Q: What does r²SCAN+rVV10 give for In2SiTe [I-42d]?
A: The slope of Eg versus pressure is 107 meV/GPa, the calculated dE_g/d ln V is -5.18 eV, the calculated logarithmic volume derivative of the minimum direct bandgap is -5.18 eV and the bulk modulus (K) is 48.4 GPa.

In experiments on ZrS2 (P-3m1), the bulk modulus is 32.7 GPa (powder, synchrotron XRD without pressure medium).
Task: estimate the r²SCAN+rVV10 result for rhombohedral zirconium disulfide (ZrS2) [R-3m].
Answer: slope of Eg versus pressure -159 meV/GPa, calculated dE_g/d ln V 4.49 eV, calculated logarithmic volume derivative of the minimum direct bandgap 3.76 eV and bulk modulus (K) 28.3 GPa